DFT results

Al2VO5 (Cmcm), (001) surface, 14.3 Å film by r2SCAN-L => work function Φ 5.36 eV
(11-20) delta-Al3Pd2 surface, 4.2-Å-thick slab by LDA (remark: doubtful: it includes the strain energy of another functional's geometry) => surface energy σ 1.61 J/m²
(001) orthorhombic neptunium surface, 8.3-Å-thick slab by HSE06 => calculated energy gap 0.00 eV; vs observed: bulk Np (Pnma): band gap = 0 eV (a metal, no gap)
Co2Ru4Ge2Si (Amm2) by PBEsol (remark: doubtful: the cell and its end members may not have kept one structure) => mixing energy relative to Ru6Ge2Si and Co6Ge2Si in the P-62m structure 11.49 meV/atom
MnRbO6I (No. 149), neutral H interstitial, 27 atoms/cell by LAK => total spin magnetic moment of the cell 8 Bohr magnetons, maximum spin magnetic moment on a single atom 2.720 Bohr magnetons
Ni2TaP2, (11-20) film, approximately 15 Å thick, indexed in the ordered unit cell, with Pt on the outermost Ni sites by PBEsol => N(E) within ~0.2 eV of EF 0.561 states/eV per atom
wurtzite-kesterite ZnAg2SiS4, Cd atom occupying a Zn lattice site, site fraction 1/4 by PBE0-1/3 => calculated largest gap near EF 4.190 eV, calculated gap between the highest occupied and lowest unoccupied levels 4.190 eV; vs observed: undoped ZnAg2SiS4 (Pc): optical gap = 3.28 eV (at an unstated temperature, by diffuse reflectance spectroscopy)
MoV2Si2 (No. 127) by PBEsol => ΔEf -0.49 eV/atom
SnVS4 (No. 13) by rVV10 => N(E) within ~0.4 eV of EF 0.421 states/eV per atom, maximum spin magnetic moment on a single atom 0.918 Bohr magnetons
Ga2Ba4O (No. 11), neutral native Ga interstitial, 28-atom simulation cell, with respect to the elemental phases by r²SCAN => formation energy -1.11 eV
Pd2Pt2Co (No. 139) by EAM (force field) (remark: without LO-TO splitting) => highest Γ-point phonon frequency 242 cm⁻¹
CuPtBa (No. 187), neutral B interstitial, 24-atom simulation cell, with respect to the elemental phases by PET-OMAD-S (machine-learned potential) => formation energy 1.27 eV
D03 GaFe3 (No. 225), Co atom occupying a Fe lattice site (next to 8 Fe), site fraction 1/24 by PBEsol => substitution energy E_sub 0.18 eV
Ga2ZnRuSc4 (No. 166) by PET-OMat-S (machine-learned potential) => modulus of rigidity (Hill average) 46.52 GPa, polycrystalline Young's modulus (Hill) 119.7 GPa, stiffness matrix element C11 170.1 GPa, stiffness matrix element C12 63.17 GPa, stiffness matrix element C13 44.28 GPa, stiffness matrix element C33 195.4 GPa
Au5AgSb (P4/mmm), Si substituting for Sb, 1 in 4 by vdW-DF2 (remark: doubtful) => N(E) within ~0.4 eV of EF 0.326 states/eV per atom
In5BN3P3 (P3m1), Mg substituting for In (site 4 of 5), 5% Mg by HSE06 => N(E) within ~0.4 eV of EF 0.057 states/eV per atom
Y4SbAsSe2 (P2/m), Sn substituting for Sb, 1 in 4 by r²SCAN => lattice constant a 7.207 angstrom, b lattice parameter 4.173 angstrom, cell length c 7.254 angstrom, ⟨d⟩ from the doped site to its 6 NNs 2.962 angstrom, ΔV/V (per-atom volumes) 0.207 %
La2Fe2Al2C (C2/m), (010) surface, 4.2 Å film by r2SCAN+rVV10 => surface energy σ 1.62 J/m²
La2Au3ZnGa4 (P-4m2), In substituting for Ga (site 1 of 3), 1 in 16 by HSE06 => N(E) within ~0.4 eV of EF 0.367 states/eV per atom
Na2ThF6 (P321), (10-10) surface, 10.4 Å film by HSE06 => electron affinity χ 0.89 eV
BaAu3Si (P4/nmm) by PET-MAD-S 1.6 (machine-learned potential) => ΔEf -0.61 eV/atom
Ga6YLa2 (No. 166) by BEEF-vdW => ΔEf -0.66 eV/atom
CdCu2Yb5 (No. 69), Ta atom occupying an Yb lattice site (3-fold site), site fraction 1/20 by HSE06 (remark: doubtful) => N(E) within ~0.4 eV of EF 0.573 states/eV per atom
NbIr4Al5 (P4/mmm) by HSE06 => calculated energy gap 0.00 eV
ScAgGa (P-62m), (10-10) surface, 6.4 Å film by PBEsol => surface energy σ 1.57 J/m²
ZnFe2MnN (No. 123) by PBEsol => B0 229 GPa
RuTaSi (No. 11) by PBEsol => lowest zone-center optical phonon frequency (negative if imaginary) 78.37 cm⁻¹
Mn8Ge (No. 139) by HSE06 => volume per atom 10.6 Å^3/atom
ordered Zr0.25Ti0.75Ni2 (No. 71) by PET-OMat-S (machine-learned potential) => B0 162 GPa
AlPt6Ba2P (No. 166) by SOGGA => calculated energy gap 0.00 eV
(010) Rh6VMg5 surface (No. 65), 6.5-Å-thick slab by r2SCAN+rVV10 (remark: doubtful: it includes the strain energy of another functional's geometry) => surface energy σ 1.80 J/m²
(10-10) GaCu2RhSc4 surface (No. 166), 6.6-Å-thick slab by BLYP (remark: doubtful: it includes the strain energy of another functional's geometry) => surface energy σ 1.23 J/m²